In the lab, Bi2Se3 (tetradymite-type layered, R-3m) shows an optical gap of 0.58 eV (few layers, film, 4 layers, optical absorption). According to DFT-HSE06, a nanosheet of rhombohedral Bi2Se3 (No. 166) (2 layers) has a calculated bandgap of 0.9 eV.
At the DFT-PBEsol level, a nanosheet of trigonal HfSSe (No. 156) (3 layers) shows a calculated bandgap of 0.5 eV.
According to DFT-PBE, monoclinic TlAlPAs (No. 6) has a calculated bandgap of 0.0 eV.
At the HSE06@PBE level, In9Ga3Se6TeS5 (P31m) shows a calculated bandgap of 1.3 eV.